Computed values

DFT (LDA) predicts that trigonal Mn$_3$Co$_6$Ga$_2$Ge in P-3m1, trigonal has a near-Fermi-level density of states (DOS, window half-width ≈ 0.4 eV) of 0.580 states/eV per atom and a largest local magnetic moment (spin contribution) of 2.619 Bohr magnetons.

DFT-PBEsol predicts that CsCdI2Br in Fmmm has a ΔE$_f$ of -1.18 eV/atom.

DFT-PBE predicts that 3C-silicon carbide in F-43m, cubic (at p = 6 GPa) has a one-third of the trace of the high-frequency dielectric tensor of 6.931, an isotropically averaged refractive index n(λ → ∞) of 2.633 and a linear birefringence (e-ray index minus o-ray index) of 0.000. Experiment gives SiC (3C, F-43m) at ambient pressure an electronic permittivity of 6.52. Experiment gives SiC (6-layer polytype, P63mc) at ambient pressure a size of the birefringence of 0.043 (at 589 nm, Thibault's sodium-light value). Experiment gives SiC (zincblende, F-43m) at ambient pressure a refractive index of 2.6.

DFT-PBE gives WAs2 in I4/mmm a ΔE$_f$ of 0.23 eV/atom.

HSE06@PBE gives cubic perovskite PbSnO3 in Pm-3m a theoretical E$_g$ (direct) of 3.832 eV. Measurements on PbSnO3 (Fd-3m) find a band gap of 2.8 eV (powder, UV-vis diffuse reflectance).

HSE06@PBE predicts that orthorhombic Li$_2$PNO$_2$ in Cmc2$_1$, orthorhombic (+2% (010) biaxial strain) has a theoretical electronic band gap of 7.22 eV.

DFT-PBE gives tetragonal Sb$_2$AlAs$_3$ in I-4m2, tetragonal a mass per unit volume of 4.667 g/cm^3, a ⟨d$_{NN}$⟩ of 2.641 Å, an a of 4.091 Å, a lattice parameter c of 21.05 Å and a ⟨d$_{NN}$⟩ (Sb site, 4-fold coordination) of 2.812 Å.

PET-OMat-S (machine-learned potential) predicts that BaLa3Sb3S in P-6m2 has a volume of 40.0 A^3/atom.

PET-OMat-S (machine-learned potential) predicts that WMoN2 in Pmma (+1.2% biaxial strain in the (010) plane) has an E(ε) − E(0) of 6.582 meV atom⁻¹ and a mean biaxial stress (tension positive) of 8.384 GPa.

DFT (LDA) gives tetragonal zirconium diselenide (ZrSe$_2$) in P4$_2$/nmc, tetragonal a volume of 22.7 A^3/atom.

DFT-PBEsol predicts that orthorhombic Pb$_4$HfZrSn$_2$O$_{12}$ in Amm2, orthorhombic (-0.5% (100) biaxial strain) has an a of 8.188 Å, a b of 8.163 Å, a lattice parameter c of 8.315 Å, a mass per unit volume of 9.130 g/cm^3, a ⟨d$_{NN}$⟩ of 2.125 Å and a min. O–1NN distance of 1.975 Å.

HSE06@PBE predicts that γ-silicon nitride (+0.8% (110) biaxial strain) has a theoretical E$_g$ (direct) of 4.603 eV. Measurements on unstrained Si3N4 (c (cubic), Fd-3m) find a band gap of 4.8 eV.

DFT (LDA) gives monoclinic HfZr$_2$CN$_2$ in C2, monoclinic (under uniaxial strain of +3.6% in the [010] direction) a near-Fermi-level density of states (DOS, window half-width ≈ 0.4 eV) of 0.278 states/eV per atom.

PBE+D3(BJ) predicts that monoclinic HfSn$_3$S$_8$ in P2/m, monoclinic has a min. Sn–1NN distance of 2.564 Å and a largest Sn–ligand distance in the first coordination shell of 2.622 Å.

PBE+D3(BJ) predicts that VW2NbS8 in P3m1 (+2.25% biaxial strain in the (0001) plane) has a volume of 18.2 A^3/atom.

PET-MAD-S 1.6 (machine-learned potential) predicts that tetragonal ZnCu$_2$ in I4/mmm, tetragonal has a volume of 12.1 A^3/atom.

DFT-PBE predicts that HfSiC2 in P63mc (+1% biaxial strain in the (0001) plane) has an a of 3.342 Å, a lattice parameter c of 11.12 Å, a mass per unit volume of 7.119 g/cm^3, a ⟨d$_{NN}$⟩ of 1.982 Å, a min. C–1NN distance of 1.900 Å and a largest C–ligand distance in the first coordination shell of 2.216 Å.

DFT-PBEsol predicts that CsCl-type ZrOs has a mass per unit volume of 13.64 g/cm^3, a ⟨d$_{NN}$⟩ of 2.813 Å, an a of 3.248 Å and a ⟨d$_{NN}$⟩ (Zr site, 8-fold coordination) of 2.813 Å. When it is measured, a = 3.263 Å (diffraction).

DFT-PBE gives rhombohedral PtCo$_2$NiSi$_8$ in R3m, rhombohedral a volume of 13.8 A^3/atom.

SevenNet-0 (machine-learned potential) gives tetragonal FeCoNi in I4mm, tetragonal (-2% (100) biaxial strain) an E(ε) − E(0) of 4.253 meV atom⁻¹ and a mean biaxial stress (tension positive) of -3.409 GPa.

PET-OMAD-S (machine-learned potential) gives rhombohedral ordered Ge$_{0.4}$Si$_{0.6}$ in R-3m, rhombohedral (+3% (11-20) biaxial strain) a volume of 22.0 A^3/atom.

GW (G₀W₀@PBE) predicts that hexagonal aluminum arsenide (AlAs) in P6$_3$mc, hexagonal (fixed AlP cell) has a theoretical electronic band gap of 2.36 eV. In the lab, unstrained AlAs (zincblende, F-43m) shows a band gap of 2.15 eV (300 K, indirect, excitonic gap, photoluminescence).

PET-MAD-S 1.6 (machine-learned potential) predicts that cubic ordered Ti$_{0.5}$Hf$_{0.5}$O$_2$ in F-43m, cubic has a volume of 26.9 A^3/atom.

DFT-PBE gives tetragonal BaCaMn$_2$O$_6$ in P4/mmm, tetragonal ((001) biaxial strain, ε$_∥$ = +1.5%, ε$_⊥$ = 0) (remark: not the ground state) a total magnetic moment per atom of 0.60 μB per atom.

optB88-vdW predicts that InBiOTe in P4/nmm has a near-Fermi-level density of states (DOS, window half-width ≈ 0.2 eV) of 0.400 states/eV per atom.

DFT-PBE predicts that cubic Rb$_4$VS$_4$ in P-43m, cubic (-2% (110) biaxial strain) has a theoretical electronic band gap of 0.00 eV.

SCAN gives monoclinic In$_3$AlB$_2$N$_6$ in Cm, monoclinic (at p = 2.5 GPa) a direction-averaged hole mass m$_h$ (harmonic mean) of 0.438 m_e.

SevenNet-0 (machine-learned potential) gives cubic Ba$_2$TiRuO$_6$ in Fm-3m, cubic a VRH shear modulus G of 72.06 GPa, an E$_{Hill}$ of 186.5 GPa, a Hill-averaged Poisson ratio of 0.294, a polycrystalline longitudinal sound velocity of 6.160 km s⁻¹, an aggregate shear-wave velocity V$_S$ of 3.326 km s⁻¹ and a Debye temperature from elastic constants of 467.1 K.

DFT-PBEsol predicts that MgCdGa4O8 in F-43m (-1% uniaxial strain along [110]) has a theoretical E$_g$ (direct) of 2.270 eV.

GFN1-xTB (tight binding) gives fluorite-type cobalt disilicide ([001]–[110] shear strain: +1.5%) a lowest q = 0 optical phonon frequency ν$_{opt}$ (minus sign if imaginary) of 304.4 cm-1.

PET-OMat-S (machine-learned potential) predicts that cubic NaBi$_2$ in Fd-3m, cubic has a ΔE$_f$ of -0.15 eV/atom.

MACE-MPA-0 (machine-learned potential) gives trigonal Hf$_4$Cr$_2$BN in P-3m1, trigonal a C$_{44}$ of 35.74 GPa, a Hill-averaged Poisson ratio of 0.313, a polycrystalline longitudinal sound velocity of 3.727 km s⁻¹, an aggregate shear-wave velocity V$_S$ of 1.944 km s⁻¹ and a Debye temperature from elastic constants of 257.9 K.